BaAl₂H₂ (#164) was studied in HSEsol (remark: without LO-TO splitting), where its maximum zone-center phonon frequency (no LO-TO splitting) equals 1452 cm⁻¹. Sc₃PdAl₃Si₂ (#189) was studied in optB88-vdW (remark: doubtful: it includes the strain energy of another functional's geometry), where its heat of formation equals -0.8 eV atom⁻¹. Ba₂SrZn (#123) was studied in PET-MAD-S 1.6 (machine-learned potential), where its incompressibility equals 13 GPa. Within PBEsol, CaGa₂SiPN₃ (#8) (remark: doubtful: the cell and its end members may not have kept one structure) is found to have an excess enthalpy over a mechanical mixture of I4̄2m CaGa₂SiN₄ and I4̄2m CaGa₂SiP₄ of 91.99 meV atom⁻¹. Within PBEsol, magnesium hafnate (#12) is found to have a minimum optical phonon frequency ω_min at the Γ point (imaginary modes negative) of 64.83 cm⁻¹, an average high-frequency dielectric constant of 3.921 and a n_avg (long-wavelength limit, mean over directions) of 1.980. Within r2SCAN+D3(BJ), ZnN₆ (#14) (+1.5% uniaxial strain along [010], other dimensions held) is found to have a strain energy of 0.291 meV atom⁻¹ and an axial stress under uniaxial loading (tensile positive) of 0.455 GPa. Within HSE06, RhCu₂Ag₂ (#12) is found to have a heat of formation of 0.1 eV atom⁻¹. Within r2SCAN, Ag₃CuNi₂Sn₂ (#38) is found to have a heat of formation of 0.1 eV atom⁻¹. Within vdW-DF3-opt2, alpha-carbon monoxide (at 1 GPa) is found to have a minimum optical phonon frequency ω_min at the Γ point (imaginary modes negative) of 51.22 cm⁻¹. Within r2SCAN, Mn₃Pb (#225) (remark: not the ground state) is found to have a heat of formation of 0.3 eV atom⁻¹. Within optB88-vdW, Ga₂SeS₂ (#8) (remark: doubtful: it includes the strain energy of another functional's geometry) is found to have a heat of formation of -0.7 eV atom⁻¹. HgSbOSe (#5) was studied in MACE-MPA-0 (machine-learned potential) (remark: doubtful; without LO-TO splitting), where its maximum zone-center phonon frequency (no LO-TO splitting) equals 513 cm⁻¹. Within HSE06, osmium disilicide (#123) is found to have an incompressibility of 212 GPa. Within PET-OMAD-S (machine-learned potential), In₂AuAg (#225) is found to have a minimum optical phonon frequency ω_min at the Γ point (imaginary modes negative) of 54.79 cm⁻¹. Li2O (P42/mnm) (-2.4% biaxial strain in the (110) plane) was studied in r2SCAN, where its minimum optical phonon frequency ω_min at the Γ point (imaginary modes negative) equals 132.1 cm⁻¹, its average high-frequency dielectric constant equals 2.812 and its n_avg (long-wavelength limit, mean over directions) equals 1.677. As measured, unstrained Li2O (Fm-3m) has an electronic permittivity of 2.68 (infrared reflectivity). As measured, unstrained Li2O (cubic, Fm-3m) has a refractive index of 1.644 (at 589 nm, 298 K). Within r2SCAN+SOC, Ag4SnSb (P4/mmm) is found to have a heat of formation of 0.1 eV atom⁻¹.